Q: What does hybrid DFT (HSE06) give for MgNb₂Ru₄Sn [R3̄m]?
A: The calculated minimum direct band gap is 0.64 eV and the bandgap calculated with spin–orbit coupling (SOC) is 0.18 eV.

Task: estimate the hybrid DFT (HSE06) result for Mg₃H₄O [R3̄m].
Answer: calculated minimum direct band gap 6.00 eV

Q: What does hybrid DFT (HSE06) give for Cu₂MgSiTe₄ [I4̄2m]?
A: The calculated minimum direct band gap is 1.65 eV.

Q: What does hybrid DFT (HSE06) give for TlGaAl₂As₄ [I4̄]?
A: The calculated minimum direct band gap is 1.39 eV.

Task: estimate the hybrid DFT (HSE06) result for BaRu₂O₈ [Fddd].
Answer: calculated minimum direct band gap 1.44 eV

Task: estimate the hybrid DFT (HSE06) result for HfTi₂O₆ [P2₁/c].
Answer: calculated minimum direct band gap 4.10 eV, bandgap calculated with spin–orbit coupling (SOC) 4.09 eV, ρ_calc 5.99 g cm⁻³ and E_hull (compound itself excluded from the hull) 33 meV/atom

Q: What does r²SCANh give for Zn3Te2S [P21]?
A: The calculated minimum direct band gap is 2.44 eV, the bandgap calculated with spin–orbit coupling (SOC) is 2.27 eV, the ρ_calc is 5.29 g cm⁻³ and the E_hull (compound itself excluded from the hull) is 38 meV/atom.

Q: What does hybrid DFT (HSE06) give for BaWNF₅ [Pna2₁]?
A: The calculated minimum direct band gap is 5.25 eV and the ρ_calc is 5.96 g cm⁻³.

Task: estimate the hybrid DFT (HSE06) result for Ba₂NbSbO₆ [R3].
Answer: calculated minimum direct band gap 3.69 eV and bandgap calculated with spin–orbit coupling (SOC) 3.24 eV

Task: estimate the hybrid DFT (HSE06) result for KZr2Ni2BiSb2 [P3m1].
Answer: calculated minimum direct band gap 1.01 eV

Q: What does hybrid DFT (HSE06) give for YInTe₄ [I4/mcm]?
A: The calculated minimum direct band gap is 1.61 eV.

Task: estimate the DFT (r2SCAN) result for SrCaSn₂O₆ [R3̄].
Answer: calculated minimum direct band gap 3.78 eV

Task: estimate the hybrid DFT (HSE06) result for BaSr₆PbBe₄Ti₇O₂₆ [Cm].
Answer: calculated minimum direct band gap 3.51 eV and bandgap calculated with spin–orbit coupling (SOC) 3.21 eV

Q: What does r²SCAN+U give for CaVO₃ [P1̄]?
A: The calculated minimum direct band gap is 1.37 eV.

Task: estimate the hybrid DFT (HSE06) result for delafossite LuAgO2 [R-3m].
Answer: calculated minimum direct band gap 4.37 eV and bandgap calculated with spin–orbit coupling (SOC) 3.47 eV

Task: estimate the hybrid DFT (HSE06) result for LuBiTeO6 [P212121].
Answer: calculated minimum direct band gap 4.67 eV

Q: What does r²SCAN0 give for HgSiO₃ [I4̄]?
A: The calculated minimum direct band gap is 6.19 eV, the ρ_calc is 4.71 g cm⁻³ and the E_hull (compound itself excluded from the hull) is 68 meV/atom.

Task: estimate the hybrid DFT (HSE06) result for Y₂CrO₅ [Pnma].
Answer: calculated minimum direct band gap 2.95 eV and bandgap calculated with spin–orbit coupling (SOC) 2.95 eV

Task: estimate the hybrid DFT (HSE06) result for LiNbO3-type ZnTiO₃ [R3c].
Answer: calculated minimum direct band gap 4.64 eV
As measured, ZnTiO3 (R-3) has a band gap of 3.06 eV.

Task: estimate the HSE06+D3 result for Bi₂OS₂ [P4/nmm].
Answer: calculated minimum direct band gap 1.21 eV, ρ_calc 7.94 g cm⁻³ and E_hull (compound itself excluded from the hull) 2 meV/atom
Experimentally, it has a band gap of 0.99 eV (tetragonal layered, CeOBiS2 type, powder, diffuse reflectance).

Q: What does hybrid DFT (HSE06) give for KAgSe [Cmcm]?
A: The calculated minimum direct band gap is 3.11 eV.

Task: estimate the hybrid DFT (HSE06) result for HfTa₆TeO₂₀ [P4̄m2].
Answer: calculated minimum direct band gap 2.41 eV, ρ_calc 7.41 g cm⁻³ and E_hull (compound itself excluded from the hull) 27 meV/atom

Q: What does hybrid DFT (HSE06) give for Mg₄(NO₃)(OH)₅F₂ [P1]?
A: The calculated minimum direct band gap is 5.34 eV.

Task: estimate the hybrid DFT (HSE06) result for Sb8Se3S9 [P-1].
Answer: calculated minimum direct band gap 1.81 eV